With DFT (LDA), we obtain for tetragonal PbTe2 (I4/mcm, no. 140) a volume per atom of 31.9 Å³/atom.
Calculations on orthorhombic Ti2Au3 (Cmcm, no. 63) with DFT (PBEsol) yield a formation enthalpy of -0.46 eV/atom.
Calculations on monoclinic GeF4 (C2/c, no. 15) with HSE06+BSE yield a binding energy of the first direct exciton of 3.767 eV, an E_opt (first bright exciton) of 5.294 eV and a RI at 589 nm (incl. excitons) of 1.440.
With DFT (r2SCAN), we obtain for orthorhombic Cr2CN (Pmma, no. 51) a DOS near EF (about ±0.4 eV) of 0.523 states/eV per atom and a total-energy difference E − E(ordered P-6m2) of 6.866 meV atom⁻¹.
Calculations on monoclinic Cr2TaMoC4 (Cm, no. 8) with TM (remark: doubtful: it includes the strain energy of another functional's geometry) yield an energy relative to the Pmm2 ordering with 44% unlike pairs of -4.549 meV atom⁻¹.
With PET-OMat-S (machine-learned potential), we obtain for cubic WS3 (Pm-3m, no. 221) (under uniaxial strain of -0.5% in the [111] direction) an elastic strain energy of 0.138 meV atom⁻¹ and a uniaxial normal stress (compression negative) of -0.320 GPa.
Calculations on orthorhombic GaAlBP3 (Imm2, no. 44) (cell parameters taken from InAlBP3) with DFT (r2SCAN) yield a directionally averaged hole effective mass (harmonic mean) of 0.276 m0.
Calculations on Fe4Ga3Si (Im-3m) with DFT (PBEsol) yield a magnetization M of 0.19 Bohr magnetons per atom.
Calculations on hexagonal LuIrAl (P-62m, no. 189) (-3.6% isotropic strain within the (0001) plane) with DFT (PBEsol) yield a DOS near EF (about ±0.2 eV) of 0.783 states/eV per atom and a half-trace of the in-plane stress tensor (compression negative) of -2.687 GPa.
With r2SCAN+rVV10, we obtain for C8H6S2 (P21/c) a volume per atom of 11.4 Å³/atom. Experimentally, C8H6S2 (P21/c) has a volume of 11.85 Å³/atom (173 K, diffraction).
Calculations on hexagonal SiO2 (P6322, no. 182) with mBJ yield a calculated minimum direct band gap of 8.954 eV. Experimentally, SiO2 (P42/mnm) has an optical gap of 8.75 eV (single crystal, 290 K, optical absorption threshold).
With PET-OMat-S (machine-learned potential), we obtain for monoclinic Hg2GaAlCl4 (Cm, no. 8) a minimum optical phonon frequency ω_min at the Γ point (imaginary modes negative) of 14.48 cm⁻¹.
With MS2, we obtain for Hf4ZrSnN8 (Amm2) (+2.4% uniaxial strain along [010], other dimensions held) a calculated minimum direct band gap of 0.717 eV.
Calculations on monoclinic Sr2HfPtO6 (C2/m, no. 12) (P = 10 GPa) with hybrid DFT (HSE06) (remark: doubtful) yield a directionally averaged hole effective mass (harmonic mean) of 2.433 m0.
With DFT (r2SCAN), we obtain for Hf2MoSe3Te3 (P3m1) (remark: doubtful: it includes the strain energy of another functional's geometry) a formation enthalpy of -0.88 eV/atom.
Calculations on Cr2NiAu (P4/mmm) (+2.4% uniaxial strain along [110]) with DFT (PBEsol) yield a magnetization M of 0.00 Bohr magnetons per atom.
Calculations on tetragonal Cs2BaIrO4 (I-4m2, no. 119) with vdW-DF-C09 (remark: not the ground state; doubtful: it includes the strain energy of another functional's geometry) yield a formation enthalpy of -1.77 eV/atom.
With vdW-DF-cx, we obtain for Ag3GaTe4 (I-42m) a DOS near EF (about ±0.2 eV) of 0.664 states/eV per atom.
With DFT (r2SCAN), we obtain for Mg3BN3 (P4/mmm) (remark: without LO-TO splitting) a highest Γ-point phonon frequency of 1778 cm⁻¹.
With DFT (PBEsol), we obtain for monoclinic Ni2Ru (P2/m, no. 10) a mean distance d_avg of the 12 nearest atoms from the Ru site of 2.535 Å.
With DFT (r2SCAN), we obtain for orthorhombic Mo3RuIrPt (Amm2, no. 38) (P = 4 GPa) a volume per atom of 14.7 Å³/atom.
Calculations on monoclinic Ni3Pd2Al (C2/m, no. 12) with EAM (force field) yield a volume per atom of 13.4 Å³/atom.
Calculations on tetragonal CrPd8 (I4/mmm, no. 139) (AFM, alternating (110) planes) with DFT (r2SCAN) (remark: doubtful: it includes the strain energy of another functional's geometry) yield an energy relative to the FM-initialized state of 5.74 meV per Cr atom.
With DFT (r2SCAN), we obtain for rhombohedral CoFe6 (R-3m, no. 166) a DOS near EF (about ±0.2 eV) of 1.606 states/eV per atom.
Calculations on orthorhombic SrBF5 (Pmn21, no. 31) with hybrid DFT (HSE06) yield a calculated band gap Eg of 10.05 eV.
Calculations on monoclinic CrPd2 (P21/m, no. 11) (-1.2% isotropic strain within the (001) plane) with PET-OMat-S (machine-learned potential) yield a volume per atom of 14.8 Å³/atom.
With DFT (r2SCAN), we obtain for Pu3Ge (P4mm) a magnetization M of 0.00 Bohr magnetons per atom.
Calculations on orthorhombic In5Zn (Pmma, no. 51) with optPBE-vdW (remark: doubtful: it includes the strain energy of another functional's geometry) yield a formation enthalpy of 0.05 eV/atom.
With PET-MAD-S 1.6 (machine-learned potential), we obtain for Be2Ge2P3As (C2) a volume per atom of 18.1 Å³/atom.
Calculations on monoclinic C12Cl8N4O2 (C2/m, no. 12) with r2SCAN+D4 yield a volume per atom of 15.9 Å³/atom.
Calculations on trigonal In2Al4As5Sb (P3m1, no. 156) (+0.5% isotropic strain within the (0001) plane) with DFT (PBEsol) yield a calculated minimum direct band gap of 0.360 eV.
Calculations on tetragonal AgCuPS4 (I-4, no. 82) (+0.75% isotropic strain within the (001) plane) with MACE-MPA-0 (machine-learned potential) yield an elastic strain energy of 0.126 meV atom⁻¹ and a half-trace of the in-plane stress tensor (compression negative) of 0.113 GPa.